Computed values

| Compound | Symmetry | System | experiment | Theory | Remark | Theoretical energy band gap [eV] |
|---|---|---|---|---|---|---|
| cubic Hg<sub>4</sub>PoTe<sub>3</sub> | Pm-3m, #221 | - | - | hybrid DFT (HSE06) | - | 0.00 |
| monoclinic SrCO<sub>3</sub> | P2<sub>1</sub>/m, #11 | (010) facet, d<sub>slab</sub> = 7.6 Å | - | hybrid DFT (HSE06) | - | 5.44 |
| PtS2 | Fd-3m | (001) surface, 7.5 Å film | bulk PtS2 (P-3m1): band gap 0.95 eV (layer-type structure) | hybrid DFT (HSE06) | - | 0.59 |
| orthorhombic ZnAu<sub>4</sub>Ge | Fddd, #70 | - | - | DFT (r2SCAN) | - | 0.00 |
| orthorhombic ordered In<sub>4</sub>GeSb<sub>2</sub>Se<sub>0.5</sub>S<sub>0.5</sub> | Amm2, #38 | - | - | hybrid DFT (HSE06) | - | 0.20 |
| B1 TmSb | - | - | - | TM | - | 0.00 |
| CuAg3Sb4 | Cm | - | - | hybrid DFT (HSE06) | - | 0.00 |
| cubic InAu<sub>2</sub>Th | Fm-3m, #225 | (110) facet, d<sub>slab</sub> = 5.0 Å | - | r2SCAN+SOC | - | 0.00 |
| rhombohedral SnPd<sub>4</sub>Y<sub>2</sub> | R-3m, #166 | (10-11) facet, d<sub>slab</sub> = 11.6 Å | - | DFT-PBEsol | - | 0.00 |
| hexagonal VNbCSn | P-6m2, #187 | - | - | HSE12 | - | 0.00 |
| monoclinic ordered ScIn<sub>0.5</sub>Ga<sub>2</sub>Al<sub>0.5</sub>As<sub>4</sub> | Pm, #6 | - | - | GW (G₀W₀@r2SCAN) | - | 1.27 |
| orthorhombic CdCaBaAs<sub>2</sub> | Cmc2<sub>1</sub>, #36 | (010) facet, d<sub>slab</sub> = 8.8 Å | - | BLYP | - | 0.57 |
| monoclinic AgW<sub>6</sub> | C2/m, #12 | (100) facet, d<sub>slab</sub> = 9.4 Å | - | DFT (r2SCAN) | - | 0.00 |
| PdNi5 | P-3m1 | (11-20) surface, 7.6 Å film | - | DFT (r2SCAN) | - | 0.00 |
| orthorhombic ordered Cd<sub>0.25</sub>Hg<sub>0.75</sub>Te | Pmn2<sub>1</sub>, #31 | - | - | DFT (r2SCAN) | - | 0.00 |
| hexagonal ScYCSe | P6<sub>3</sub>mc, #186 | - | - | SOGGA | - | 0.00 |
| InBa<sub>4</sub>O | - | (001)-oriented slab, thickness t ≈ 9 Å (ordered-cell indices), Sr substitution at the outermost Ba sites | - | hybrid DFT (HSE06) | - | 0.00 |
| Lu2TiO5 | Cmcm | - | - | hybrid DFT (HSE06) | - | 4.87 |
| hexagonal SnTi<sub>2</sub>N | P6<sub>3</sub>/mmc, #194 | (11-20) facet, d<sub>slab</sub> = 6.3 Å | - | DFT-PBEsol | - | 0.00 |
| hexagonal Cu<sub>2</sub>Nb | P6/mmm, #191 | (11-20) facet, d<sub>slab</sub> = 8.5 Å | - | r2SCAN+SOC | - | 0.00 |
| AuBi | - | (10-10) film, about 12 Å thick, with Sn for the outermost Bi | - | DFT (r2SCAN) | - | 0.00 |
| rhombohedral GaPd<sub>6</sub>Ba<sub>2</sub>As | R-3m, #166 | (11-20) facet, d<sub>slab</sub> = 9.9 Å | - | HISS | - | 0.00 |
| tetragonal InZn<sub>2</sub>Mg<sub>3</sub> | P4/mmm, #123 | (110) facet, d<sub>slab</sub> = 6.9 Å | - | hybrid DFT (HSE06) | - | 0.00 |
| D022 Ni<sub>3</sub>W | - | - | - | HISS+SOC | - | 0.00 |
| TiSiO4 | P-421m | - | - | revTPSS | - | 1.80 |
| rhombohedral CdS | R3m, #160 | (11-20) facet, d<sub>slab</sub> = 4.1 Å | bulk CdS (phase not stated): band gap 2.42 eV (direct, bulk) | hybrid DFT (HSE06) | - | 3.24 |
| orthorhombic FeMn<sub>5</sub> | Cmmm, #65 | (010) facet, d<sub>slab</sub> = 10.6 Å | - | DFT-PBEsol | doubtful | 0.00 |
| Pb6Se5Te | C2/m | - | - | DFT (LDA) | - | 0.38 |
| tetragonal Ni<sub>2</sub>YB<sub>2</sub>C | I4/mmm, #139 | (100) facet, d<sub>slab</sub> = 3.5 Å | bulk Ni2YB2C (I4/mmm): band gap 0 eV (a metal, no gap) | DFT (LDA) | - | 0.00 |
| hexagonal Fe | P6/mmm, #191 | (10-10) facet, d<sub>slab</sub> = 4.5 Å | bulk Fe (Im-3m): band gap 0 eV (a metal, no gap) | DFT (LDA) | - | 0.00 |
| hexagonal AlRbPH | P6<sub>3</sub>mc, #186 | (11-20) facet, d<sub>slab</sub> = 5.9 Å | - | HLE17 | - | 1.59 |
| tetragonal Zn<sub>4</sub>Cu<sub>5</sub>Ag | P4/mmm, #123 | (101) facet, d<sub>slab</sub> = 5.7 Å | - | HSE12s | - | 0.00 |